* cubic intermetallic PdGa in P2$_1$3, #198: PBE+D3 cell volume per atom 15 Å³ per atom; vs measured: volume = 14.68 Å³/atom (295 K, diffraction)
* wurtz-stannite AgCd$_2$GaS$_4$: DFT (r2SCAN) cell parameter a 8.178 angstrom, b-axis lattice constant 6.926 angstrom, lattice parameter c 6.631 angstrom; vs measured: a = 8.139, b = 6.939, c = 6.601 Å (on the paper's own axes)
* rutile NiF2 in P42/mnm: vdW-DF2 cell parameter a 4.774 angstrom, lattice parameter c 3.164 angstrom; vs measured: a = 4.65 Å
* cubic zirconium tungstate in P2$_1$3, #198: DFT-PBE cell parameter a 9.285 angstrom; vs measured: a = 9.158 Å (cubic)
* Rb(H2SeO3)(HSeO3) in P212121, on the r2SCAN structure: LAK calculated lowest direct bandgap 4.76 eV; vs measured: optical gap = 4.84 eV (single crystal, 293 K, optical absorption edge)
* trigonal Zn$_3$In$_2$S$_6$ (zinc indium sulfide) in P3m1, #156: r2SCAN+rVV10 cell volume per atom 21 Å³ per atom; vs measured: volume = 22.29 Å³/atom (diffraction)
* monoclinic CuCd(SeO$_3$)$_2$ in P2$_1$/c, #14: vdW-DF-cx Cu spin magnetic moment m$_s$ 0.59 μB
* filled skutterudite LaRu$_4$P$_{12}$: RPBE elastic stiffness coefficient c$_{33}$ 279 GPa, elastic stiffness coefficient c$_{44}$ 101 GPa, elastic stiffness coefficient c$_{66}$ 101 GPa